Simulation summary

Calculations on triclinic Ga8CrTa7F48 (P1) with DFT (r2SCAN) yield a volume per atom of 15.5 Å^3/atom.

Calculations on RbTbSe2 (R-3m) with r²SCAN+rVV10 yield a volume per atom of 30.3 Å^3/atom. Measurements on it find a volume of 30.37 Å³/atom (153 K, diffraction).